Calculated properties

PBEsol run on Be2Cd2SeTe3 [P3m1] (remark: doubtful) finished: static dielectric constant κ = 11.0
PBEsol run on Rb3NbO8 [I-42m], on the lattice of K3NbO8 finished: static dielectric constant κ = 8.0
PBEsol run on Na2BeF4 [I-42m] finished: static dielectric constant κ = 8.9
PBEsol run on PbSrO2 [P-3m1] (remark: doubtful) finished: static dielectric constant κ = 37.0
PBEsol run on Zn2Cd2S3Se [P3m1], constrained to the Mg2Zn2S3Se lattice (remark: doubtful) finished: static dielectric constant κ = 9.2
PBEsol run on LuF3 (lutetium fluoride) [Pm-3m] finished: static dielectric constant κ = 6.4; vs observed: LuF3 (Pnma): static permittivity = 16.11 (along c, 295 K, polarized infrared reflectance)
PBEsol run on Ag3Rb2FrSb2 [R-3m] (remark: doubtful) finished: static dielectric constant κ = 13.0
PBEsol run on Ga2BaSe2Te2 [Cccm] (remark: doubtful) finished: static dielectric constant κ = 11.9
PBEsol run on AgLi3H4Se4 [P2] finished: static dielectric constant κ = 6.2
PBEsol run on InLiGeS4 [I-4] finished: static dielectric constant κ = 8.4
PBEsol run on GaCa2NaO4 [I-42m] finished: static dielectric constant κ = 8.5
PBEsol run on Rb3SbSeTe3 [R3m] (remark: doubtful) finished: static dielectric constant κ = 8.7
PBEsol run on YSbO4 [I4_1/amd] finished: static dielectric constant κ = 12.4
r2SCAN+D4 run on GaCaAsO [P6_3mc] finished: static dielectric constant κ = 12.9
PBEsol run on IrAsTe [Pca2_1] (remark: doubtful) finished: static dielectric constant κ = 25.2
PBEsol run on AgLuSe2 [P-42_1m] (remark: doubtful) finished: static dielectric constant κ = 18.6
PBEsol run on Sc2Sr3O6 [I4/mmm] finished: static dielectric constant κ = 29.3
PBEsol run on In2Al2B3N7 [Imm2] finished: static dielectric constant κ = 13.9
PBEsol run on KB2AsO6 [R-3] finished: static dielectric constant κ = 6.9
PBEsol run on TiZrHf2O8 [P-42m] finished: static dielectric constant κ = 31.1
PBEsol run on AlY3O6 [R3], P = 3 GPa finished: static dielectric constant κ = 15.8
PBEsol run on vacancy-ordered double perovskite Cs2PtCl6 [Fm-3m], +1.6% uniaxial strain along [110], other dimensions held finished: static dielectric constant κ = 5.7
PBEsol run on TaLiO2 [P6_3/mmc] finished: static dielectric constant κ = 13.9
PBEsol run on Pb3F4Br2 [P-3m1] finished: static dielectric constant κ = 18.2